Computed values

tetragonal TaSbSe5 in I4mm, No. 107 | MS2 | density of states N(E) averaged over approximately E_F ± 0.2 eV 0.420 states/eV per atom
rhombohedral MoCoAl10 in R-3, No. 148 | DFT (LDA) | ΔE_f -0.15 eV atom⁻¹
monoclinic Pb2SeTe in C2/m, No. 12, C2/m ordering | DFT-PBE | V/N 33.0 Å³ per atom
In2GaAsSb2 in Imm2, +0.75% uniaxial strain along [010] | DFT-PBE | longest center-to-vertex distance in the Sb coordination polyhedron 2.878 angstrom | average strain perpendicular to the loading direction -0.189 %
hexagonal IrCo3 in P-6m2, No. 187, +2% isotropic strain within the (0001) plane | DFT-PBE | magnetization M 1.28 Bohr magnetons per atom
cubic HfCo2 in Fd-3m, No. 227, under 12 GPa | PET-OMAD-S (machine-learned potential) (remark: without LO-TO splitting) | maximum zone-center phonon frequency (no LO-TO splitting) 371 cm⁻¹
TiN2S6 in Fdd2 | DFT-PBE (remark: doubtful: the gap is so narrow that the bands may be crossed or inverted) | theoretical lowest direct bandgap 0.135 eV
4H-SiC in P63mc, +1.5% biaxial strain in the (0001) plane | HSE06@PBE | theoretical lowest direct bandgap 4.392 eV [lab value: unstrained SiC (cubic, F-43m): smallest direct gap = 6.0 eV (300 K)]
delta-Ni2Al3 | DFT (LDA) | ΔE_f -0.65 eV atom⁻¹ [lab value: formation enthalpy = -67.5 kcal/mol (298 K)]
cubic CaB6 in Pm-3m, No. 221 | DFT-r2SCAN | G_VRH 91.84 GPa | VRH Young's modulus 229.9 GPa | elastic stiffness coefficient c11 450.3 GPa | elastic stiffness coefficient c12 6.39 GPa | elastic stiffness coefficient c44 45.97 GPa [lab value: Young's modulus = 451.11 GPa (293 K)]
rhombohedral ScGa2AlO6 in R3, No. 146 | SevenNet-0 (machine-learned potential) | V/N 10.2 Å³ per atom
matlockite-type SrFBr in P4/nmm, No. 129, [001]–[110] shear strain: +1.8% | DFT-PBEsol | conduction-band effective mass 0.50 m_e
rhombohedral Li2ZrMoO6 in R3, No. 146 | CHGNet 0.3.0 (machine-learned potential) | elastic stiffness coefficient c11 129.9 GPa | elastic stiffness coefficient c12 66.99 GPa | elastic stiffness coefficient c13 7.73 GPa | elastic stiffness coefficient c33 66.66 GPa | elastic stiffness coefficient c44 3.06 GPa
CuO in Fm-3m | DFT (LDA) | density of states N(E) averaged over approximately E_F ± 0.4 eV 0.754 states/eV per atom | frequency of the highest optical mode at Γ in the computed cell 426.2 cm⁻¹
α-Ti, -1% isotropic strain within the (0001) plane | MEAM (force field) | lowest optical phonon frequency at Γ (imaginary shown as negative) 129.6 cm⁻¹
monoclinic GeSi6C in Pm, No. 6 | DFT-PBEsol | V/N 17.5 Å³ per atom
cubic LiGaF4 in P-43m, No. 215 | DFT-PBE | conduction-band effective mass 0.74 m_e
tetragonal chalcocite (Cu2S), uniaxial ε_[110] = +1%, ε_⊥ = 0 | r2SCAN+D3(BJ)-ATM | strain energy 0.671 meV/atom | uniaxial stress (+ tensile, − compressive) 1.493 GPa
trigonal In2GaAlN4 in P3m1, No. 156, uniaxial ε_[0001] = +2.4%, ε_⊥ = 0 | DFT-PBEsol (remark: doubtful: the gap is so narrow that the bands may be inverted) | hole conductivity effective mass (directional harmonic mean) 0.173 m_e
trigonal InBNAs in P3m1, No. 156, under 2 GPa | DFT (LDA) | density of states N(E) averaged over approximately E_F ± 0.2 eV 0.390 states/eV per atom
hexagonal MoSSe in P63mc, No. 186, [1-100] axis strained uniaxially by +0.8% | GFN1-xTB (tight binding) (remark: doubtful: it relaxed to a cell whose proportions differ from the given one's by over 8%) | hole conductivity effective mass (directional harmonic mean) 1.292 m_e | strain energy 0.475 meV/atom | uniaxial stress (+ tensile, − compressive) 0.998 GPa
orthorhombic FeB in Pnma, No. 62, uniaxial ε_[010] = +2.4%, ε_⊥ = 0 | DFT-PBEsol (remark: doubtful) | strain energy 5.946 meV/atom
cubic BaPbO3 | DFT-PBEsol | isotropic aggregate V_P 4.928 km s⁻¹ | shear sound speed (polycrystalline) 2.820 km s⁻¹ | elastic-constant Debye temperature T_D 372.3 K [lab value: BaPbO3 (phase not stated): Debye temperature = 166 K (oxygen-deficient, n-type)]
RuNiGe2 in P4/mmm | WC | V/N 13.3 Å³ per atom
GeSc2Se4, isolated sheet | DFT-HSE06 | theoretical lowest direct bandgap 1.214 eV
rhombohedral GeSi6C7 in R3m, No. 160 | DFT-PBEsol | hole conductivity effective mass (directional harmonic mean) 0.617 m_e
Ag3CdNiSe4 in P-43m, +0.5% uniaxial strain along [001] | DFT (LDA) | magnetization M 0.10 Bohr magnetons per atom
Te6O11Br2 in Cmcm, +1.5% shear strain between [001] and [010] | DFT-r2SCAN | theoretical lowest direct bandgap 3.028 eV
HfMoO5 in C2/m, -2.4% uniaxial strain along [100], other dimensions held | DFT-PBEsol | theoretical lowest direct bandgap 1.873 eV
tetragonal BaYAgCuO5 in P4mm, No. 99, +0.5% isotropic strain within the (001) plane | SCAN | spin polarization near the Fermi level -22.13 % | largest atomic spin magnetic moment 0.333 μB
cubic BaTiO3 | PW91 | V/N 13.0 Å³ per atom [lab value: volume = 13.14 Å³/atom (298 K, diffraction)]
monoclinic BaSrTi2O6 in Pm, No. 6, under 4 GPa | GW (G0W0@PBE) | theoretical energy gap 3.58 eV [lab value: Ba0.5Sr0.5TiO3 (alloy, Pm-3m): optical gap = 3.2 eV (film, spin-coated at 8000 rpm on Si(100), annealed 850 C, reflectance Tauc plot)]